According to rev-vdW-DF2, a neutral O interstitial in TaMoTe4 in P-6m2 (24-atom cell) has a maximum host-atom displacement of 0.202 Å. When GeSe (Pnma) is measured, the smallest direct gap is 1.52 eV (nanostructure, 4 layers, diffuse reflectance). At the r2SCAN level, a sheet of orthorhombic germanium(II) selenide (4 monolayers) shows a calculated smallest valence-to-conduction band gap at the same k-point of 1.124 eV. When the (0001) surface of Ru (P63/mmc) is measured, the work function is 5.4 eV ((0001) face). At the PBE level, hcp elemental ruthenium(0001) in P6_3/mmc, #194 (8.5 Å thick film) shows a work function of 5.0 eV. According to r2SCAN, rhombohedral ordered InP0.5As0.5(11-20) in R3m, #160 (10.6 Å thick film) has an electron affinity χ of 4.0 eV.